DFT-r2SCAN gives CrSi2-type Al2W (P6222) a total magnetic moment per atom of 0.0 μB/atom. r²SCAN+U predicts that Sr7Mn7O19 (P2/m) has a total magnetic moment per atom of 0.0 μB/atom. DFT-r2SCAN gives Bi2K3O2F5 (Cmcm) (non-spin-polarized) a formation energy of -2.4 eV per atom. DFT-HSE06 gives BiCuP2Se6 (R-3) a computed energy gap of 1.9 eV. In the lab, BiCuP2Se6 (P-31c) shows a band gap of 1.2 eV (powder, 295 K, diffuse reflectance). r²SCAN+rVV10 gives Sc3Pt2Rb3S10 (C2/m) an average volume per atom of 25 Å^3/atom. DFT-r2SCAN gives FeNiGa2 (Fm-3m) a total magnetic moment per atom of 0.0 μB/atom. r²SCAN+U predicts that Rb3Mn2F7 (I4/mmm) has a computed Eg (direct) of 4.19 eV. DFT-HSE06 predicts that plumbous oxide (PbO) (Aem2) has a computed Eg (direct) of 2.64 eV. Measurements on PbO (P4/nmm) find a smallest direct gap of 2.84 eV (300 K, optical absorption). r²SCAN+rVV10 predicts that CsK2ScV2O8 (P-3m1) has a total magnetic moment per atom of 0.0 μB/atom. DFT-r2SCAN predicts that Cu2MgCa6 (Immm) has a formation energy of -0.1 eV per atom. DFT-r2SCAN gives MnWB (Pnma) a bulk modulus B0 of 309 GPa. HSEsol predicts that SnCs2Cl4 (I4/mmm) has a computed energy gap of 1.9 eV.